Computed values

## berthierite (FeSb2S4)
DFT-PBE results
spin magnetic moment of Fe: 0.00 μ_B

## hexagonal iron germanide
r²SCANh results
spin magnetic moment of Fe: 2.80 μ_B
experimental value: ordered moment 1.67 μB (hexagonal, for Fe, 4.2 K)

## BaFe12O19 [P63/mmc]
HSEsol results
spin magnetic moment of Fe: 3.97 μ_B
spin magnetic moment of O: 0.39 μ_B
experimental value: ordered moment 4.27 μB (single crystal, for Fe, 4 K, single-crystal neutron diffraction)

## cubic iron orthogermanate [Fd-3m]
PBE0 results
spin magnetic moment of Fe: 3.49 μ_B
experimental value: ordered moment 4.05 μB (for Fe, 1.8 K, neutron powder diffraction)

## KFeO2 [Pbca]
optB86b-vdW results
spin magnetic moment of Fe: 3.17 μ_B
experimental value: ordered moment 3.91 μB (for Fe)

## spinel cadmium ferrite, on the r2SCAN+U structure
r²SCAN with its own U and V results
spin magnetic moment of Fe: 4.06 μ_B

## FeAl2O4 [Fd-3m]
MS2 results
spin magnetic moment of Fe: 3.19 μ_B

## orthoferrite YFeO3
HSEsol results
spin magnetic moment of Fe: 3.95 μ_B

## marcasite iron ditelluride
r²SCAN0 results
spin magnetic moment of Fe: 2.58 μ_B

## kagome Sn2Fe3
r²SCAN+D4 results
spin magnetic moment of Fe: 2.61 μ_B
experimental value: ordered moment 2.1 μB (single crystal, for Fe, 5 K, saturation magnetization per Fe)

## inverse spinel magnesium ferrite [Imma]
vdW-DF3-opt2 results
spin magnetic moment of Fe: 3.34 μ_B
experimental value: MgFe2O4 (spinel, Fd-3m): ordered moment 2.48 μB (for Fe, Fe3+ on octahedral B site, 14 mol% Mg on A sites, neutron diffraction)

## L12 Pd3Fe
r²SCAN-L results
spin magnetic moment of Fe: 3.40 μ_B
spin magnetic moment of Pd: 0.36 μ_B
experimental value: ordered moment 2.73 μB (Cu3Au type, for Fe, 300 K, neutron diffraction and magnetization), ordered moment 0.51 μB (Cu3Au type, for Pd, 300 K, neutron diffraction and magnetization)

## orthorhombic dysprosium orthoferrite
revPBE results
remark: 4f moments left out
spin magnetic moment of Fe: 3.59 μ_B

## szomolnokite (FeSO4·H2O) [C2/c]
vdW-DF-cx results
spin magnetic moment of Fe: 3.33 μ_B

## hexagonal Mo3Fe2O8 [P6_3mc]
DFT (LDA) results
spin magnetic moment of Fe: 3.10 μ_B
spin magnetic moment of Mo: 0.05 μ_B
experimental value: ordered moment 4.6 μB (for Fe, 4.2 K, neutron powder diffraction)

## monoclinic FeK2Ge3Se8 [P2_1]
r²SCANh results
spin magnetic moment of Fe: 3.44 μ_B

## beta-iron monoboride
vdW-DF2 results
spin magnetic moment of Fe: 1.25 μ_B
experimental value: ordered moment 1.1 μB (for Fe, 4 K, magnetisation)

## cubic terbium iron garnet [Ia-3d]
revTPSS results
remark: 4f moments left out
spin magnetic moment of Fe: 3.64 μ_B

## CaFe4Sb12 [Im-3]
DFT-PBE results
spin magnetic moment of Fe: 0.61 μ_B

## bcc Fe [Im-3m]
revPBE results
spin magnetic moment of Fe: 2.27 μ_B
experimental value: ordered moment 2.22 μB (bcc, for Fe, polarised neutron diffraction)

## hematite (ferric oxide)
AM05 results
spin magnetic moment of Fe: 3.13 μ_B
experimental value: ordered moment 5 μB (α, corundum, for Fe, approximate, neutron diffraction)

## calcite-type iron borate [R-3c]
PBE0 results
spin magnetic moment of Fe: 4.10 μ_B
experimental value: ordered moment 4.7 μB (for Fe, 77 K)

## hexagonal diiron phosphide
vdW-DF2 results
spin magnetic moment of Fe: 2.22 μ_B
experimental value: ordered moment 1.7 μB (single crystal, for Fe, 77 K, polarized neutron diffraction at liquid-nitrogen temperature)

## L12 Ni3Fe [Pm-3m]
revTPSS results
spin magnetic moment of Fe: 2.93 μ_B
spin magnetic moment of Ni: 0.71 μ_B
experimental value: ordered moment 2.99 μB (Cu3Au type, for Fe, ordered state), ordered moment 0.62 μB (Cu3Au type, for Ni, ordered state)